Calculated properties

Crystal & Symmetry & Case & measured & Functional & Remark & Result \\
\hline
CdGeP$_2$ chalcopyrite & - & +0.8% biaxial strain in the (110) plane & unstrained CdGeP2 (chalcopyrite, I-42d): refractive index 3.15 (at 10600 nm) & LDA & - & threshold energy for strong absorption (10 per micrometer) 1.668 eV; reflectance at 589 nm 43.88 %; refractive index at 589 nm 4.205; imaginary refractive index (589 nm) 1.696; refractive index at 193 nm 1.305; imaginary refractive index (193 nm) 2.491 \\
Ni$_5$In$_3$ & Cmmm, orthorhombic & - & - & N12 & doubtful: it includes the strain energy of another functional's geometry & heat of formation -0.2 eV atom⁻¹ \\
Al & Fm-3m & - & bulk modulus 70 GPa (approximate) & PBEsol & - & bulk modulus K 83 GPa \\
Hf₂SiPTe₂ & P4̄m2 & - & - & LDA & - & N(E) within ~0.2 eV of E$_F$ 0.225 states/eV per atom \\
Mn2Co4AlGe & P4/mmm & +3% uniaxial strain along [001], other dimensions held & - & PBEsol & - & magnetic moment 1.1 μB/atom \\
Ru3AgCu2 & P3m1 & - & - & r²SCAN & - & heat of formation 0.3 eV atom⁻¹ \\
SnGe$_3$C$_6$ & R3m, rhombohedral & - & - & PBEsol & - & volume 12 A^3/atom \\
C$_{18}$H$_{10}$F$_2$N$_2$S$_4$ & P$\bar{1}$, triclinic & - & - & HSE06+D3(BJ) & doubtful: the k-mesh, or the interpolation on it, may be too coarse & calculated band gap E$_g$ 0.0 eV \\
NiTaF6 & Fm-3m & - & - & r²SCAN+rVV10 & - & magnetic moment 0.3 μB/atom \\
CoAgCu$_2$ & Pmm2, orthorhombic & - & - & r²SCAN & - & N(E) within ~0.2 eV of E$_F$ 0.423 states/eV per atom; DOS spin polarization near E$_F$ -39.87 %; max. atomic spin moment m$_s$ 2.038 Bohr magnetons \\
4H-Ag & - & -3% uniaxial strain along [0001] & unstrained Ag (P63/mmc): volume 18.04 Å³/atom (diffraction) & EAM (force field) & - & volume 17 A^3/atom \\
Al$_2$Ti$_2$O$_7$ & C2/m, monoclinic & - & - & r²SCAN & - & heat of formation -3.2 eV atom⁻¹ \\
CaV$_3$O$_8$ & P2$_1$/m, monoclinic & - & - & r²SCAN & doubtful & hole effective mass (harmonic mean over directions) 2.241 mₑ \\
hexagonal La2O3 & P-3m1 & +3.6% shear strain between [0001] and [1-100] & unstrained La2O3 (P-3m1): refractive index 2.03 (at 589 nm) & HSE06+BSE & doubtful & binding energy of the first direct exciton 0.477 eV; n at 589 nm including e–h interaction 2.201 \\
Sr$_{12}$Ag$_2$InGa & Cmmm, orthorhombic & - & - & MACE-MPA-0 (machine-learned potential) & - & volume 43 A^3/atom \\
In2CoAu3Sn3 & P3m1 & - & - & r²SCAN+rVV10 & not the ground state & N(E) within ~0.2 eV of E$_F$ 0.490 states/eV per atom; DOS spin polarization near E$_F$ -42.31 %; max. atomic spin moment m$_s$ 2.179 Bohr magnetons \\
TaRuNi$_4$ & F$\bar{4}$3m, cubic & - & - & HSE06 & doubtful & heat of formation -0.2 eV atom⁻¹ \\
Na2BeGeP2 & P3m1 & - & - & AK13 & - & imaginary refractive index (193 nm) 1.959; orientationally averaged refractive index in the long-wavelength limit 2.508; Δn (n$_e$ − n$_o$) -0.716 \\
W$_4$Al$_3$ & I4/mmm, tetragonal & on the lattice of V4Al3 & - & r²SCAN & - & N(E) within ~0.2 eV of E$_F$ 0.515 states/eV per atom \\
RbNiO$_6$I & P312, trigonal & at 4.5 GPa & - & DD-RSH-CAM & - & calculated min. direct gap 4.835 eV; median of the energy distribution of optical transitions 8.827 eV \\
TaMnNi5Rh & Pmmm & - & - & PET-OMat-S (machine-learned potential) & - & volume 12 A^3/atom \\
AuCu$_2$Li & I$\bar{4}$m2, tetragonal & - & - & optB88-vdW & - & volume 14 A^3/atom \\
Mg3Sn3Se2Te4 & C2/m & +2% uniaxial strain along [001] & - & HSE06 & - & calculated band gap E$_g$ 0.4 eV \\
In$_2$HfBr$_2$I$_4$ & C2/m, monoclinic & -1.5% biaxial strain in the (100) plane & - & HSE12s & - & calculated min. direct gap 2.843 eV \\